[LDA] TiFeCoSi [F-43m], +1.5% equibiaxial strain in (001) (remark: doubtful: the smearing may have much effect on the result): magnetization M = 0.22 μ_B/atom; vs expt.: unstrained TiFeCoSi (F-43m): saturation moment per atom = 0.3108 μB (magnetometry)
[PBEsol] MnHfH6 [R-3m]: magnetization M = 0.12 μ_B/atom
[HSE06] Eu3Mg2Cu2P4 [P-3m1], keeping the Ba3Mg2Cu2P4 lattice: magnetization M = 1.91 μ_B/atom
[r2SCAN+rVV10] CoNi8 [I4/mmm]: magnetization M = 0.87 μ_B/atom
[HSE12] MnRh2Ga [Fm-3m]: magnetization M = 1.23 μ_B/atom
[r²SCAN] CaFeOS [P21], -1.2% biaxial strain in the (100) plane: magnetization M = 0.00 μ_B/atom
[PBEsol] VNb2Pt [P4_2/mmc]: magnetization M = 0.07 μ_B/atom
[LAK] PbRuTeO6 [P312]: magnetization M = 0.22 μ_B/atom
[rVV10] WVS3Se [P3m1], +1.5% biaxial strain in the (0001) plane: magnetization M = 0.14 μ_B/atom
[PBEsol] Ca2MnN2 [C2/m]: magnetization M = 0.00 μ_B/atom
[r2SCAN+rVV10] Fe6BSi2 [P-62m]: magnetization M = 1.48 μ_B/atom
[HISS] Fe2CoGe [P4/mmm], +1% equibiaxial strain in (100): magnetization M = 2.01 μ_B/atom; vs expt.: unstrained Fe2CoGe (F-43m): saturation moment per atom = 1.25 μB (polycrystal, 5 K, SQUID magnetometry at 5 T)
[PBEsol+U] Eu2Cu2SiGe [P-6m2]: magnetization M = 2.36 μ_B/atom
[OFR2] Pd2Ni [I4/mmm], +3% uniaxial strain along [001], other dimensions held: magnetization M = 0.50 μ_B/atom
[PBEsol] rocksalt CrN: magnetization M = 0.88 μ_B/atom
[LAK] CoPt2Ni [P2/m], -1.2% equibiaxial strain in (001): magnetization M = 0.88 μ_B/atom